First-principles data

Formula & Symmetry & System & experiment & Functional & Remark & Calculated band-gap energy [eV] \\
\hline
tetragonal Li₂O & No. 136 & - & Li2O (Fm-3m): band gap = 8.0 eV & rev-vdW-DF2 & - & 3.62 \\
TiZnGa & P-6m2 & (11-20) surface, 4.2 Å film & - & HSE06 & - & 0.00 \\
Sc₅Si₂Te₂ & - & thin (001)-oriented layer, approximately 11 Å thick, indexed in the ordered unit cell, with Y on the outermost Sc sites & - & PBEsol & - & 0.00 \\
trigonal TaCrGaC & No. 164 & (112̄0)-oriented surface, thickness t = 6.0 Å & - & HSE06 & - & 0.00 \\
orthorhombic BiSF & No. 62 & - & - & HSE06+D3(BJ) & - & 2.64 \\
tetragonal Ta₃W₄Mo & No. 123 & (110)-oriented surface, thickness t = 4.5 Å & - & PBEsol & - & 0.00 \\
monoclinic Al₅Ga₃P₂Sb₆ & No. 6 & - & - & HSE06 & - & 0.36 \\
orthorhombic Y₂Ni₂Ga & No. 71 & (100)-oriented surface, thickness t = 8.3 Å & - & HSE06 & - & 0.00 \\
RuPS & P21/c & (100) surface, 5.3 Å film & - & LDA & doubtful: the gap is so narrow that the bands may be crossed or inverted & 0.04 \\
monoclinic Ti₈Al₂CN₃O₂ & No. 8 & - & - & r²SCAN+rVV10 & - & 0.00 \\
monoclinic Al₂O₃ & No. 15 & (010)-oriented surface, thickness t = 11.5 Å & bulk Al2O3 (phase not stated): band gap = 8.85 eV (perpendicular orientation) & r²SCAN+D3(BJ)-ATM & - & 4.26 \\
trigonal Nb₅Mo₄ & No. 164 & (0001)-oriented surface, thickness t = 8.3 Å & - & BEEF-vdW & - & 0.00 \\
tetragonal Ta₃Ru₄Al & No. 123 & (110)-oriented surface, thickness t = 8.6 Å & - & r2SCAN & - & 0.00 \\
monoclinic KScTi₂O₆ & No. 15 & (001)-oriented surface, thickness t = 5.9 Å & - & HSE06 & - & 5.26 \\
monoclinic Ag₅F₆ & No. 12 & (010)-oriented surface, thickness t = 14.6 Å & - & r2SCAN & - & 0.00 \\
hexagonal LuPtSn & No. 189 & (101̄0)-oriented surface, thickness t = 6.4 Å & - & r2SCAN & - & 0.00 \\
hexagonal KZnSb & No. 194 & (112̄0)-oriented surface, thickness t = 6.7 Å & - & HSE06 & - & 1.43 \\
Ti3Cr2N5 & Immm & (001) surface, 14.6 Å film & - & PBEsol+DMFT & - & 0.00 \\
orthorhombic SrAgAl₂Si & No. 44 & (010)-oriented surface, thickness t = 10.9 Å & - & HSE12s & - & 0.00 \\
triclinic Cs₄Au₂Cu₂TeSe₂S & No. 1 & - & - & HSE06 & - & 2.48 \\
Hf4MoPd3 & P4/mmm & (110) surface, 4.6 Å film & - & HSE12s & - & 0.00 \\
monoclinic In₂Ti₂O₇ & No. 12 & - & - & r2SCAN & - & 3.78 \\
monoclinic LaCu₂F₆ & No. 12 & (010)-oriented surface, thickness t = 8.1 Å & - & PBEsol & - & 0.32 \\
CrPd₃Cu₃ & - & thin (0001)-oriented layer, approximately 11 Å thick, indexed in the ordered unit cell, with Mn on the outermost Cr sites & - & HSE06 & - & 0.00 \\